Simulation summary

With sX-LDA, we obtain for thortveitite-type Sc2Ge2O7 a computed band gap of 6.1 eV.
Calculations on orthorhombic SiO2 [Pna21, No. 33] with HSE06 yield a computed band gap of 7.5 eV. Measurements on SiO2 (phase not stated) find a band gap of 9.0 eV (indirect).
Calculations on MnCo2Al [Fm-3m] with AM05 yield a computed band gap of 0.0 eV.
Calculations on monoclinic Sn3Pb2SeTe4 [C2/m, No. 12] with revPBE0 yield a computed band gap of 1.0 eV.
With HSE06, we obtain for tetragonal ordered Sn0.5Si0.5O2 [I-4, No. 82] (at p = 2.5 GPa) a computed band gap of 5.2 eV.
With LAK, we obtain for rhombohedral ordered Sc0.5Ga0.5N [R3m, No. 160] (at the lattice parameters of ScAlN2) a computed band gap of 3.1 eV.
With BEEF-vdW, we obtain for La3CuN3 [P4/mmm] a computed band gap of 0.0 eV.
With HSE06, we obtain for rhombohedral BaRh2As [R-3m, No. 166] a computed band gap of 0.0 eV.
Calculations on trigonal ordered PbSi0.25Ge0.75 [P3m1, No. 156] (under biaxial strain of -2.25% in the (10-10) plane) with TM yield a computed band gap of 0.0 eV.
Calculations on trigonal ordered In0.25Ga0.75As [P3m1, No. 156] with vdW-DF-cx yield a computed band gap of 0.0 eV. Experiment gives In0.25Ga0.75As (alloy, F-43m) a band gap of 1.18 eV (film, strained on GaAs, optical measurement).
With r²SCAN+SOC, we obtain for tetragonal Cs2PtF4Cl2 [I4/mmm, No. 139] (uniaxially strained by -1% along [001]) a computed band gap of 2.1 eV.
Calculations on rhombohedral NaRhCl6 [R-3, No. 148] with GGA-PBEsol yield a computed band gap of 0.0 eV.
Calculations on SnGeSi4 [Cm] with HSE06 yield a computed band gap of 0.8 eV.
With r²SCAN, we obtain for Sc4AsSb2Bi [P2/m] (-3.6% biaxial strain in the (001) plane, other dimensions held) a computed band gap of 0.0 eV.
With GGA-PBEsol, we obtain for tetragonal TiNbCN [P4/mmm, No. 123] (at the lattice parameters of ZrNbCN) a computed band gap of 0.0 eV.
With MS-B86bl, we obtain for rhombohedral HfSe2 [R-3m, No. 166] (at p = 1 GPa) a computed band gap of 0.4 eV. Experiment gives HfSe2 (1T octahedral layered, P-3m1) at ambient pressure a band gap of 1.13 eV.
With LDA (VWN), we obtain for hexagonal InBiO2 [P63/mmc, No. 194] a computed band gap of 0.0 eV.
Calculations on CrB-type YSi [Cmcm, No. 63] (uniaxially strained by -0.8% along [100]) with r²SCAN yield a computed band gap of 0.0 eV. In the lab, unstrained YSi (Cmcm) shows a band gap of 0 eV (metallic, no gap).
Calculations on tetragonal Hf2CuH2 [I4/mmm, No. 139] (at the lattice parameters of Hf2PdH2) with OFR2 yield a computed band gap of 0.0 eV.
Calculations on trigonal Y3AgZn2 [P-3m1, No. 164] with HSE06 yield a computed band gap of 0.0 eV.
Calculations on BeAg2I4 [I-42m] with HSE06 yield a computed band gap of 3.6 eV.
Calculations on hexagonal CaCd5 [P6/mmm, No. 191] with HSE06 yield a computed band gap of 0.0 eV.
With LDA, we obtain for monoclinic ordered Sb2Se2Te0.5S0.5 [P2/m, No. 10] (under biaxial strain of -1.5% in the (001) plane, other dimensions fixed) (remark: doubtful: the gap is so narrow that the bands may be crossed or inverted) a computed band gap of 0.1 eV.
With evGW0@r²SCAN, we obtain for rhombohedral CdGaSbTe [R3m, No. 160] a computed band gap of 0.8 eV.